Computed values

KH (P63/mmc); r²SCAN; atomic volume: 22.6 Å³ per atom [measured: KH (Fm-3m): volume 23.15 Å³/atom (diffraction)]
bixbyite In2O3 (Ia-3, no. 206); r²SCAN; atomic volume: 13.1 Å³ per atom [measured: volume 12.94 Å³/atom (diffraction)]
Cu3PO4 (P-3m1, no. 164); r2SCAN+rVV10; atomic volume: 11.0 Å³ per atom
BaTeF6 (P2_12_12_1, no. 19); r²SCAN; atomic volume: 14.8 Å³ per atom [measured: BaTeF6 (Fdd2): volume 16.11 Å³/atom (diffraction)]
Na2Si2O5 (P2_1, no. 4); r²SCAN; atomic volume: 13.6 Å³ per atom [measured: Na2Si2O5 (P21/c): volume 13.64 Å³/atom (diffraction)]
Na2Li4GeSbS2 (I-4m2, no. 119); vdW-DF3-opt2; atomic volume: 19.0 Å³ per atom
MgWO4 (magnesium tungsten oxide) (C2/m, no. 12); r2SCAN+U; atomic volume: 12.6 Å³ per atom [measured: MgWO4 (P2/c): volume 11.00 Å³/atom (diffraction)]
CaEuB12O8N8 (C2); HSE06; atomic volume: 10.4 Å³ per atom